First-principles data

Task: estimate the PBEsol result for MnZn4 [Im-3m] (remark: not the ground state).
Answer: largest spin moment on one atom 2.689 μB

Q: What does PBEsol give for the Co-Pd compound Co6Pd [P-3m1, No. 164] ((0001)-plane biaxial strain: -1.5%)?
A: The largest spin moment on one atom is 1.702 μB, the energy relative to the unstrained cell is 8.055 meV/atom and the mean in-plane stress, positive in tension is -8.022 GPa.

Q: What does RPBE give for MnS2 [Pnnm] (+4.5% biaxial strain in the (001) plane)?
A: The largest spin moment on one atom is 1.641 μB.
Experiment gives unstrained MnS2 (Pa-3) an ordered moment of 5 μB (for Mn, 4.2 K).

Q: What does PBE give for the titanium yttrium scandium oxide Ti2YScO6 [P3m1, No. 156] (remark: doubtful)?
A: The largest spin moment on one atom is 0.911 μB.

Task: estimate the r2SCAN result for MnP-type FeP [Pnma, No. 62] (+3.38% shear, axes [010] and [001]).
Answer: largest spin moment on one atom 1.125 μB
Experimentally, unstrained FeP (orthorhombic MnP-type, Pnma) has an ordered moment of 0.4 μB (for Fe, neutron powder diffraction).

Q: What does LDA give for the zirconium molybdenum rhenium sulfide ZrMo2ReS8 [P3m1, No. 156]?
A: The largest spin moment on one atom is 0.160 μB.

Task: estimate the PBE result for a 2D slab of MnTiO2Br2.
Answer: largest spin moment on one atom 4.682 μB

Task: estimate the PBE result for the potassium rhodium chromium fluoride K6RhCrF12 [R-3m, No. 166].
Answer: largest spin moment on one atom 2.807 μB

Task: estimate the PBE result for the sodium lanthanum ruthenium oxide NaLaRu2O6 [I-42m, No. 121] ((001)-plane biaxial strain: -0.8%).
Answer: largest spin moment on one atom 1.055 μB, energy relative to the unstrained cell 1.445 meV/atom and mean in-plane stress, positive in tension -2.328 GPa

Task: estimate the PBE result for the titanium cobalt antimonide Ti5Co4Sb4 [R3m, No. 160].
Answer: largest spin moment on one atom 1.250 μB

Task: estimate the r2SCAN result for a sheet of CdCoBr4.
Answer: largest spin moment on one atom 2.610 μB

Q: What does PBE give for the niobium nickel aluminum carbide Nb3NiAl2C [Fd-3m, No. 227]?
A: The largest spin moment on one atom is 0.000 μB.

Task: estimate the LDA result for a 2D slab of MnPS3 (same cell size and shape as MnPSe3).
Answer: largest spin moment on one atom 3.937 μB

Task: estimate the r2SCAN result for the vanadium molybdenum oxide VMoO5 [P4/n, No. 85] (+2.4% shear, axes [001] and [110]).
Answer: largest spin moment on one atom 0.967 μB, energy relative to the unstrained cell 0.685 meV/atom and shear stress 0.681 GPa
Experiment gives unstrained VMoO5 (P4/n) an ordered moment of 0.41 μB (for V, 2 K, neutron powder diffraction).

Q: What does PBE give for the scandium bismuth iron oxide ScBi2FeO6 [R3, No. 146]?
A: The largest spin moment on one atom is 3.951 μB.

Q: What does r2SCAN give for a 2D slab of manganese chloride MnCl2?
A: The largest spin moment on one atom is 4.436 μB.